First-principles data

| Formula | Symmetry | System | Theory | Remark | Result | measured |
|---|---|---|---|---|---|---|
| Ti2Nb3CrN6 | P3m1 | -2% uniaxial strain along [11-20] | PBEsol | - | magnetization M 0.18 Bohr magnetons per atom | - |
| LiFeP | P4/nmm | - | PBEsol | - | DOS near EF (about ±0.2 eV) 0.523 states/eV per atom | - |
| CdHg4S5 | P3m1 | - | Stillinger-Weber (force field) | - | lowest zone-center optical phonon frequency (negative if imaginary) 17.89 cm-1 | - |
| CoTa2 | Fm-3m | - | PBEsol | - | heat of formation 0.28 eV atom⁻¹ | - |
| moissanite-6H (silicon carbide) | - | - | PBEsol | - | hole effective mass (harmonic mean over directions) 0.624 m₀ | hole mass = 1 m_e (6H, single overall value) |
| Zr5Al2C3 | R-3m | biaxially strained by +1% in the (0001) plane | PBEsol | - | a-axis length 3.335 Å; c 51.13 Å; volumetric mass density 5.526 g/cm3; average nearest-neighbour interatomic distance 2.433 Å; shortest bond length from C to its first coordination sphere 2.249 Å; maximum distance from C to its first-shell neighbors 2.379 Å | - |
| ZrTa2HfN4 | Cmmm | at 3 GPa | PBE | - | volume 11.2 A^3/atom | - |
| B1 sodium bromide | - | - | PBE | - | volume 27.4 A^3/atom | volume = 26.65 Å³/atom (305 K, diffraction) |
| PtPdSi2 | Pmn21 | -1% [100] uniaxial strain | LDA | - | DOS near EF (about ±0.2 eV) 0.230 states/eV per atom; strain energy Es 0.592 meV atom⁻¹; uniaxial tensile stress (negative in compression) -1.294 GPa | - |
| Lu2AgTl | Fm-3m | - | PBEsol | - | volume 23.1 A^3/atom | - |
| α-quartz germania | P3221 | biaxially strained by +2% in the (0001) plane | PBEsol | - | a-axis length 5.087 Å; c 5.639 Å; volumetric mass density 4.124 g/cm3; average nearest-neighbour interatomic distance 1.753 Å; shortest bond length from O to its first coordination sphere 1.753 Å; maximum distance from O to its first-shell neighbors 1.758 Å | unstrained GeO2 (hexagonal, α-quartz type, P3121): density = 4.228 g/cm³; unstrained GeO2 (quartz type, P3121): a = 4.972, c = 5.648 Å |
| rhombohedral graphite (carbon) | - | - | GFN1-xTB (tight binding) | - | bulk modulus 181 GPa | C (diamond, Fd-3m): bulk modulus = 442 GPa |
| MgZn | Pm-3m | - | AM05 | - | DOS near EF (about ±0.2 eV) 0.318 states/eV per atom; average Fermi velocity 12.88 10⁵ m/s | - |
| La2NiIn5Ga5 | I-4m2 | biaxially strained by -1.6% in the (001) plane | PBE | - | strain along the (001) plane normal 1.340 % | - |
| TiTaNi2Al4 | Pmm2 | sheared by +0.75% between the [001] and [010] axes | SevenNet-0 (machine-learned potential) | doubtful: it relaxed to a cell whose proportions differ from the given one's by over 8% | strain energy Es 0.056 meV atom⁻¹; shear stress 0.166 GPa | - |
| NbRuCoAl | P4mm | (001) in-plane biaxial strain of -2.4%, no out-of-plane cell relaxation | SevenNet-0 (machine-learned potential) | doubtful: it relaxed to a cell whose proportions differ from the given one's by over 8% | lowest zone-center optical phonon frequency (negative if imaginary) 109.7 cm-1 | - |
| AlGa3O6 | Cm | +2% [001] uniaxial strain | GFN1-xTB (tight binding) | - | volume 11.2 A^3/atom | - |
| TiSnS4 | - | 2D sheet | PBE | doubtful: the gap is so narrow that the bands may be crossed or inverted | calculated band gap 0.06 eV | - |
| Cr2PtO5 | Cmcm | - | r2SCAN | - | magnetization M 0.00 Bohr magnetons per atom | - |
| HfGeSiN4 | Cm | - | PET-OMAD-S (machine-learned potential) | - | volume 10.6 A^3/atom | - |
| GaSc5N6 | Amm2 | -0.5% biaxial strain in the (001) plane | r2SCAN | - | a-axis length 4.474 Å; unit-cell parameter b 3.624 Å; c 19.28 Å; volumetric mass density 4.021 g/cm3; average nearest-neighbour interatomic distance 2.094 Å; shortest bond length from Sc to its first coordination sphere 2.066 Å | - |
| Sr2IrNiO6 | I4/m | - | revTPSS | doubtful: it includes the strain energy of another functional's geometry | heat of formation -1.64 eV atom⁻¹ | - |
| CdAlS2Cl | P2/m | - | MACE-MPA-0 (machine-learned potential) | without LO-TO splitting | top zone-centre optical mode 422 cm-1 | - |
| TiVGe2Si2 | C2 | - | r2SCAN | - | DOS near EF (about ±0.2 eV) 0.340 states/eV per atom | - |
| LaYGa2O6 | P4/mmm | - | PBEsol | doubtful | hole effective mass (harmonic mean over directions) 0.851 m₀ | - |
| PbSrTi2O6 | P4mm | +3% [110] uniaxial strain | PBE | - | volume 12.6 A^3/atom | - |
| ReSbBr | P-6m2 | - | rVV10 | - | DOS near EF (about ±0.2 eV) 0.979 states/eV per atom; spin polarization near EF 20.56 %; largest atomic spin magnetic moment 0.822 μ_B | - |
| ScNaZr2O6 | I-42m | - | RPBE | doubtful: it includes the strain energy of another functional's geometry | heat of formation -2.86 eV atom⁻¹ | - |
| Fe2PtPd9 | P4/mmm | - | PBE | - | magnetization M 0.79 Bohr magnetons per atom | - |
| V11MnB6C2 | P2/m | - | PBE | - | largest atomic spin magnetic moment 0.000 μ_B | - |
| Ga8Se5S3 | P3m1 | - | PBE+D3(BJ) | - | heat of formation -0.61 eV atom⁻¹ | - |
| RuCoNiSi6 | P3m1 | - | PET-OMat-S (machine-learned potential) | - | lowest zone-center optical phonon frequency (negative if imaginary) 81.53 cm-1 | - |